First-principles data

- ordered Hf0.6Ti0.4SSe in Cm, #8, -3% (010) biaxial strain, out-of-plane dimension fixed: rVV10 density of states within about 0.4 eV of the Fermi level 0.260 states/eV per atom, energy relative to the unstrained cell 13.46 meV/atom, mean in-plane stress, positive in tension -3.324 GPa
- ordered Mg0.2Hg0.4Zn0.4S in C222_1, #20: PET-OMat-S (machine-learned potential) formation energy -0.64 eV per atom
- PbTaNbO6 in P-1, #2, P-1 chemical order, 67% hetero-pairs: sX-LDA (remark: doubtful: it includes the strain energy of another functional's geometry) energy relative to the Cm order -0.227 meV/atom
- silver metasilicate (Ag2SiO3) in P2_12_12_1, #19, (001) in-plane biaxial strain of +0.75%: r2SCAN lattice constant a 4.584 Å, lattice constant b 7.036 Å, lattice constant c 10.02 Å, density 5.998 g/cm³, mean distance to the nearest neighbour 1.822 Å, shortest distance from Ag to its first shell of neighbours 2.144 Å; vs experiment: Ag2SiO3 (P212121): a = 4.527, b = 7.108, c = 9.959 Å (diffraction, on the paper's own axes); unstrained Ag2SiO3 (orthorhombic, P212121): density 6070 kg/m³
- Fe6CoSi in P4/mmm: SevenNet-0 (machine-learned potential) (remark: without LO-TO splitting) highest zone-center phonon 343 cm⁻¹
- Cu2Bi2ZrO4Se2 in I4/mmm, #139: rev-vdW-DF2 electron effective mass 0.19 electron masses
- Li2MgSiS2Te2 in C2: SG4 (remark: doubtful) electron effective mass 0.52 electron masses
- silver tetracyanoborate (AgBC4N4) in P-43m, #215: MACE-MPA-0 (machine-learned potential) volume 18.5 Å³ per atom
- ordered Cs1.5Rb0.5O in P-4m2, #115: r²SCAN+rVV10 electron effective mass 0.37 electron masses
- Cr3Au in Pm-3n, #223, keeping the V3Au lattice: r2SCAN (remark: doubtful) spin polarisation near the Fermi level -0.29 %
- CaIr2Pb7 in I4/mmm, #139: PBEsol volume 25.6 Å³ per atom
- Ir2RhSe8 in P-1, #2: PET-OMAD-S (machine-learned potential) formation energy -0.37 eV per atom